AlSe₂ in P1, in the GaSe₂ lattice | PBEsol | Poisson's ratio (Hill average): 0.214 | longitudinal speed of sound in a polycrystal: 3.453 km/s | transverse speed of sound in a polycrystal: 2.082 km/s | elastic Debye temperature: 237.8 K
PtBiS in P213 | BEEF-vdW | Poisson's ratio (Hill average): 0.350 | longitudinal speed of sound in a polycrystal: 3.359 km/s | transverse speed of sound in a polycrystal: 1.612 km/s | elastic Debye temperature: 191.5 K
Y₆Ga₂O in Fm3̄m | r2SCAN | Poisson's ratio (Hill average): 0.286 | longitudinal speed of sound in a polycrystal: 4.540 km/s | transverse speed of sound in a polycrystal: 2.485 km/s | elastic Debye temperature: 287.1 K
NbRh₂ in Fd3̄m | PBEsol | Poisson's ratio (Hill average): 0.310 | longitudinal speed of sound in a polycrystal: 6.162 km/s | transverse speed of sound in a polycrystal: 3.232 km/s | elastic Debye temperature: 434.6 K
RbKZnSe in F4̄3m, in the RbKZnTe lattice | AM05+U | Poisson's ratio (Hill average): 0.304 | longitudinal speed of sound in a polycrystal: 2.056 km/s | transverse speed of sound in a polycrystal: 1.091 km/s | elastic Debye temperature: 108.7 K
LiVPtCd in F4̄3m | optB88-vdW | Poisson's ratio (Hill average): 0.362 | longitudinal speed of sound in a polycrystal: 4.252 km/s | transverse speed of sound in a polycrystal: 1.978 km/s | elastic Debye temperature: 266.6 K
Zr₆AgSn in Pm3̄ | PBEsol | Poisson's ratio (Hill average): 0.277 | longitudinal speed of sound in a polycrystal: 4.998 km/s | transverse speed of sound in a polycrystal: 2.776 km/s | elastic Debye temperature: 333.7 K
rock-salt ZrC in Fm-3m | r2SCAN | Poisson's ratio (Hill average): 0.201 | longitudinal speed of sound in a polycrystal: 8.389 km/s | transverse speed of sound in a polycrystal: 5.134 km/s | elastic Debye temperature: 716.1 K [measured: Poisson's ratio = 0.196 (cubic, 293 K, polycrystal average from single-crystal data), longitudinal speed of sound = 8.24 km/s (298 K), Debye temperature = 617 K (NaCl type, 298 K, diffraction, X-ray Debye-Waller factors)]
Rh₇Zn in Fm3̄m | PBEsol | Poisson's ratio (Hill average): 0.280 | longitudinal speed of sound in a polycrystal: 6.142 km/s | transverse speed of sound in a polycrystal: 3.394 km/s | elastic Debye temperature: 473.3 K
ZnTiF₆ (zinc hexafluorotitanate) in Fm3̄m | AM05 | Poisson's ratio (Hill average): 0.326 | longitudinal speed of sound in a polycrystal: 6.595 km/s | transverse speed of sound in a polycrystal: 3.348 km/s | elastic Debye temperature: 455.4 K
LiNbRhTl in F4̄3m | HSE06 | Poisson's ratio (Hill average): 0.327 | longitudinal speed of sound in a polycrystal: 4.675 km/s | transverse speed of sound in a polycrystal: 2.371 km/s | elastic Debye temperature: 315.2 K
LuNi2 Laves phase in Fd-3m | r2SCAN | Poisson's ratio (Hill average): 0.318 | longitudinal speed of sound in a polycrystal: 4.435 km/s | transverse speed of sound in a polycrystal: 2.292 km/s | elastic Debye temperature: 314.7 K [measured: LuNi2 (F-43m): Debye temperature = 278 K (polycrystal, calorimetric, Cp/T against T² below 4 K)]
Rb2MnF4 in I4/mmm | r2SCAN (remark: doubtful: two programs disagree under PBEsol) | Poisson's ratio (Hill average): 0.318 | transverse speed of sound in a polycrystal: 2.166 km/s | elastic Debye temperature: 277.2 K
cubic perovskite barium metasilicate in Pm3̄m | PBEsol | Poisson's ratio (Hill average): 0.221 | longitudinal speed of sound in a polycrystal: 7.632 km/s | transverse speed of sound in a polycrystal: 4.566 km/s | elastic Debye temperature: 681.0 K
ScP (scandium phosphide) in Fm3̄m, in the GaP lattice | GAM | Poisson's ratio (Hill average): 0.258 | longitudinal speed of sound in a polycrystal: 7.659 km/s | transverse speed of sound in a polycrystal: 4.373 km/s | elastic Debye temperature: 561.9 K
TaIrCu₄ in F4̄3m | PBEsol | Poisson's ratio (Hill average): 0.314 | longitudinal speed of sound in a polycrystal: 5.166 km/s | transverse speed of sound in a polycrystal: 2.693 km/s | elastic Debye temperature: 387.3 K
antiperovskite Sc₃InN | PBEsol | Poisson's ratio (Hill average): 0.192 | longitudinal speed of sound in a polycrystal: 6.786 km/s | transverse speed of sound in a polycrystal: 4.190 km/s | elastic Debye temperature: 532.9 K
BeCu₃S₄ in P4̄3m | r2SCAN | Poisson's ratio (Hill average): 0.340 | longitudinal speed of sound in a polycrystal: 5.762 km/s | transverse speed of sound in a polycrystal: 2.838 km/s | elastic Debye temperature: 372.6 K
MnCoPtAl in F4̄3m | PBEsol | Poisson's ratio (Hill average): 0.318 | longitudinal speed of sound in a polycrystal: 5.404 km/s | transverse speed of sound in a polycrystal: 2.791 km/s | elastic Debye temperature: 396.5 K
WMnFeAl in F-43m | r2SCAN | Poisson's ratio (Hill average): 0.243 | longitudinal speed of sound in a polycrystal: 6.694 km/s | transverse speed of sound in a polycrystal: 3.898 km/s | elastic Debye temperature: 557.4 K
Ti₆In₂O in Fm3̄m | r2SCAN | Poisson's ratio (Hill average): 0.310 | longitudinal speed of sound in a polycrystal: 5.926 km/s | transverse speed of sound in a polycrystal: 3.111 km/s | elastic Debye temperature: 410.1 K
CoPd in Pmma, under 20 GPa | PBEsol | Poisson's ratio (Hill average): 0.354 | longitudinal speed of sound in a polycrystal: 6.146 km/s | transverse speed of sound in a polycrystal: 2.919 km/s | elastic Debye temperature: 429.8 K
Rb₂MgCaF₆ in Fm3̄m | r2SCAN | Poisson's ratio (Hill average): 0.258 | longitudinal speed of sound in a polycrystal: 5.573 km/s | transverse speed of sound in a polycrystal: 3.185 km/s | elastic Debye temperature: 425.0 K
SiF₄ (silicon tetrafluoride) in I4̄3m | r2SCAN+D3(BJ) | Poisson's ratio (Hill average): 0.296